Simulation summary

Task: estimate the DFT-r2SCAN result for rhombohedral NaAsNCl (R3m, #160).
Answer: lattice parameter a 3.308 Å, cell length c 20.22 Å, crystal density 3.832 g/cm^3 and average nearest-neighbor distance 2.363 Å

Task: estimate the DFT-PBE result for cubic MnY₂Se₄ (Fd3̄m, #227) (on the lattice of Y2ZnSe4).
Answer: lowest zone-center optical phonon frequency (negative if imaginary) 44.20 cm-1

Q: What does DFT (LDA) give for hexagonal WVS₂Se₂ (P6̄m2, #187) (on the lattice of TaWS2Se2)?
A: The DOS near EF (about ±0.2 eV) is 0.353 states/eV per atom, the spin polarisation near the Fermi level is -12.90 % and the maximum local spin moment is 0.653 μB.

Q: What does DFT-r2SCAN give for monoclinic VTa₃N₄O₄ (Cm, #8) (+1.5% uniaxial strain along [010])?
A: The lattice parameter a is 12.78 Å, the lattice parameter b is 3.914 Å, the cell length c is 6.567 Å, the crystal density is 7.551 g/cm^3, the average nearest-neighbor distance is 1.899 Å and the shortest center-to-vertex distance in the Ta coordination polyhedron is 1.867 Å.

Q: What does DFT-r2SCAN give for tetragonal PtZrSi (P4₂22, #93)?
A: The DOS near EF (about ±0.4 eV) is 0.592 states/eV per atom.

Q: What does DFT-PBEsol give for monoclinic NbLi₆AsO₈ (P2, #3) (+1% uniaxial strain along [010])?
A: The volume is 9.0 Å³/atom.

Task: estimate the PET-OMAD-S (machine-learned potential) result for tetragonal barium titanate (remark: without LO-TO splitting).
Answer: maximum zone-center phonon frequency (no LO-TO splitting) 519 cm-1
In the lab, BaTiO3 (P4mm) shows a highest zone-centre phonon of 515 cm⁻¹ (single crystal, Raman).

Task: estimate the WC result for rhombohedral Ga₂SbBi (R3m, #160).
Answer: N(EF) 0.033 states/eV per atom

Q: What does DFT-r2SCAN give for tetragonal ZrTiCa₂O₆ (P4/mmm, #123)?
A: The volume is 12.7 Å³/atom.

Task: estimate the rev-vdW-DF2 result for ZnGe2Sn3O6 (P4mm).
Answer: calculated Eg^dir 1.294 eV

Task: estimate the DFT-PBEsol result for monoclinic Nb₂TaN₃ (P2₁/m, #11).
Answer: volume 10.5 Å³/atom

Q: What does PW91 give for fluorite-type nickel disilicide?
A: The DOS near EF (about ±0.2 eV) is 0.300 states/eV per atom and the average vF is 6.907 10⁵ m/s.

Q: What does DFT-PBE give for tetragonal aluminum arsenate (P4̄2₁m, #113) (remark: doubtful)?
A: The hole conductivity effective mass (directional harmonic mean) is 2.849 m_0.

Task: estimate the HSEsol result for orthorhombic TiSnPb₂O₆ (Pmm2, #25) (+2.25% shear strain between [100] and [010]).
Answer: calculated Eg 3.00 eV

Task: estimate the DFT-PBEsol result for tetragonal Co₂FeMn (I4̄m2, #119) (on the lattice of MnFePt2).
Answer: net spin moment 0.63 μ_B/atom

Task: estimate the DFT-PBEsol result for tetragonal Ca₄NSbBr₂ (I4̄m2, #119) (at 2 GPa).
Answer: lattice parameter a 5.726 Å, cell length c 12.09 Å, crystal density 3.820 g/cm^3, average nearest-neighbor distance 2.661 Å, shortest center-to-vertex distance in the Br coordination polyhedron 2.863 Å and maximum distance from Br to its first-shell neighbors 3.071 Å

Q: What does DFT (LDA) give for rock-salt BaSe (Fm-3m)?
A: The crystal density is 5.192 g/cm^3, the average nearest-neighbor distance is 3.258 Å, the lattice parameter a is 6.517 Å and the ⟨dNN⟩ (Se site, 6-fold coordination) is 3.258 Å.
Measurements on it find a density of 5.02 g/cm³ (B1) and a = 6.6 Å (cubic, 298 K).

Q: What does LAK give for rhombohedral Mn₃SO₆ (R3, #146) (remark: doubtful: it includes the strain energy of another functional's geometry)?
A: The formation energy per atom is -1.58 eV atom⁻¹.

Q: What does rigid-ion Morse (force field) give for tetragonal Zr₂CaBaO₆ (P4/mmm, #123) (at 8 GPa)?
A: The volume is 13.8 Å³/atom.

Q: What does MACE-MPA-0 (machine-learned potential) give for orthorhombic ordered Mg₀.₅Hg₀.₅O (Amm2, #38)?
A: The formation energy per atom is -1.46 eV atom⁻¹.

Q: What does DFT (LDA) give for rhombohedral ZrPbS₃ (R3m, #160) (remark: doubtful)?
A: The DOS near EF (about ±0.2 eV) is 0.149 states/eV per atom.

Task: estimate the DFT-PBEsol result for tetragonal NaInO (P4̄2m, #111) (on the lattice of InAgO).
Answer: calculated Eg 0.00 eV

Task: estimate the PET-OMAD-S (machine-learned potential) result for cubic SnMg₄N₄ (P4̄3m, #215).
Answer: longitudinal acoustic velocity (polycrystalline average) 7.545 km s⁻¹, S-wave velocity of the polycrystalline material 4.460 km s⁻¹ and Debye temperature derived from elastic moduli 623.7 K

Task: estimate the DFT-PBE result for trigonal gallium oxide (P3̄m1, #164).
Answer: calculated Eg 2.45 eV
In experiments on Ga2O3 (phase not stated), the band gap is 4.6 eV (probably optical gap).